Compound, Space group, Case, Functional, Remark, Result, observed
orthorhombic Ir2PtCuAl8, C222, uniaxial [001] strain of -1.2%, PBEsol, "doubtful: the average over energy may be far from the value at the Fermi level itself, and can even change the other way", density of electronic states g(E) within roughly 0.4 eV on either side of the Fermi level 0.425 states/eV per atom, -
B2 AuCd, Pm-3m, -, PBEsol, without LO-TO splitting, highest-frequency Γ mode without LO–TO splitting 124 cm-1, -
trigonal Cd4Hg2SSe5, P3m1, "(11-20) biaxial strain, ε = +1.6%", PET-OMAD-S (machine-learned potential), -, atomic volume 28.2 A^3/atom, -
rhombohedral LaBiAl2O6, R32, -, WC, -, m_e* 0.30 m₀, -
trigonal ordered Hf1.5Zr1.5Al3C5, P3m1, 10 GPa, r2SCAN, -, density of electronic states g(E) within roughly 0.4 eV on either side of the Fermi level 0.078 states/eV per atom, -
trigonal ordered W0.5Mo0.5Al5, P312, -, PET-MAD-S 1.6 (machine-learned potential), -, elastic constant C44 93.19 GPa, -
GdTaO4, P2/c, +1% biaxial strain in the (001) plane, PBEsol, -, atomic volume 12.6 A^3/atom, unstrained GdTaO4 (P2/c): volume 12.61 Å³/atom (diffraction)
trigonal BeCl2, P-3m1, uniaxial [1-100] strain of +1.6%, PBE+D3(BJ), -, atomic volume 17.5 A^3/atom, unstrained BeCl2 (Ibam): volume 22.58 Å³/atom (diffraction)